First-principles data

MoV₃O₈ (space group P2/m)
functional: GGA-PBEsol
mass density: 5.223 g/cc
⟨dNN⟩: 1.910 Å
a-axis length: 4.622 Å
b: 2.811 Å
unit cell dimension c: 9.222 Å
β (conventional cell): 90.58 deg

Cu₂InBi₂ (space group P2₁/m)
functional: PET-OMat-S (machine-learned potential)
minimum optical phonon frequency ω_min at the Γ point (imaginary modes negative): 28.75 cm-1

6R-TaSe2 (space group R3m), at 3 GPa
functional: r²SCAN+D3(BJ)
relative change in volume ΔV/V0: -5.727 %

NbCo₄Al₃ (space group I4/mmm), +2% biaxial strain in the (001) plane
functional: MACE-MPA-0 (machine-learned potential)
strain-induced change in total energy: 5.369 meV per atom
average in-plane normal stress (+ tensile, − compressive): 3.706 GPa

Mn₃Co₃Ni₂ (space group Immm)
functional: GGA-PBEsol
mass density: 8.758 g/cc
⟨dNN⟩: 2.398 Å
a-axis length: 2.922 Å
b: 3.868 Å
mean first-shell distance at the Mn site: 2.545 Å

cobalt metaborate (space group C2/c), spins parallel
functional: r²SCAN
calculated E_gap: 0.61 eV

ZnAl₂SiN₄ (space group I-42m)
functional: GGA-PBEsol
G_VRH: 119.9 GPa
VRH Young's modulus: 301.3 GPa
stiffness matrix element C11: 302.8 GPa
stiffness matrix element C12: 153.6 GPa
stiffness matrix element C13: 163.3 GPa

Ti₅W₄Ir (space group P4/mmm)
functional: r²SCAN-L
cell volume per atom: 15.8 Å3/atom

SrTa₂As₂O₁₁ (space group Cm), on the lattice of SrTa2V2O11
functional: HSE
calculated smallest valence-to-conduction band gap at the same k-point: 4.216 eV

In₄B₃P₆Sb (space group R3m)
functional: r²SCAN+rVV10
cell volume per atom: 20.3 Å3/atom

NiAs-type chromium(II) sulfide, on the lattice of NbS
functional: PBEsol+DMFT
largest lasting magnetic moment of any d shell in the paramagnetic regime: 3.680 μ_B
largest equal-time local magnetic moment of any d shell: 3.862 μ_B

CaInSn₄ (space group Immm)
functional: r²SCAN
cell volume per atom: 28.0 Å3/atom

Zr2Ti4GeAs2 (space group Amm2), at 4.5 GPa
functional: LDA (VWN)
near-Fermi-level density of states (DOS, window half-width ≈ 0.2 eV): 0.548 states/eV per atom

Cs5AuO2Te (space group P4/mmm), +1.5% uniaxial strain along [001]
functional: ωB97X
calculated E_gap: 6.22 eV

RbUF6 (space group R-3)
functional: GGA-PBEsol
ΔHf: -3.39 eV per atom
measured: RbUF6 (C2/m): formation enthalpy -2720 kJ/mol (298.15 K, solution calorimetry)

Ta₂Nb₄As₃N₃ (space group Cm)
functional: r²SCAN
ΔHf: -0.72 eV per atom

barium disilicide (space group P4₃32), +1.5% biaxial strain in the (001) plane
functional: WC
minimum optical phonon frequency ω_min at the Γ point (imaginary modes negative): 54.30 cm-1

TiMoCo₁₀ (space group R-3)
functional: SevenNet-l3i5 (machine-learned potential)
minimum optical phonon frequency ω_min at the Γ point (imaginary modes negative): 71.08 cm-1

cristobalite-type germanium dioxide (space group P4₁2₁2), -1% uniaxial strain along [100]
functional: DD-RSH-CAM
calculated E_gap: 8.25 eV
measured: unstrained GeO2 (rutile, P42/mnm): band gap 4.68 eV (10 K, optical absorption)

In₅AsSb₄ (space group R-3m), at 2 GPa
functional: r²SCAN
relative change in volume ΔV/V0: -3.135 %

In₂TeSe (space group P-3m1)
functional: r²SCAN+D3(BJ)
calculated E_gap: 0.63 eV

1T-niobium disulfide, at 2 GPa
functional: r²SCAN+rVV10+SOC
cell volume per atom: 18.6 Å3/atom

Y₄PdCu₂Zn (space group R-3m)
functional: HISS+SOC
near-Fermi-level density of states (DOS, window half-width ≈ 0.2 eV): 0.422 states/eV per atom

zincblende magnesium telluride
functional: M06
calculated smallest valence-to-conduction band gap at the same k-point: 4.079 eV
measured: band gap 3.6 eV